Simulation summary

formula	symmetry	method	remark	result	expt.
SrGeO3	P-1	HSE06	-	calculated smallest direct gap 5.25 eV; calculated band gap with SOC 5.25 eV	SrGeO3 (cubic perovskite, Pm-3m): smallest direct gap 3.5 eV, band gap 2.7 eV
BaTm2Se4	Pnma	HSE06	4f levels left out	calculated smallest direct gap 2.10 eV	-
Ba2ZnGe2OS6	P-421m	HSE06	-	calculated smallest direct gap 3.39 eV; calculated band gap with SOC 3.35 eV	-
InSb2S4I	C2/m	HSE06	-	calculated smallest direct gap 1.46 eV; calculated band gap with SOC 1.27 eV	-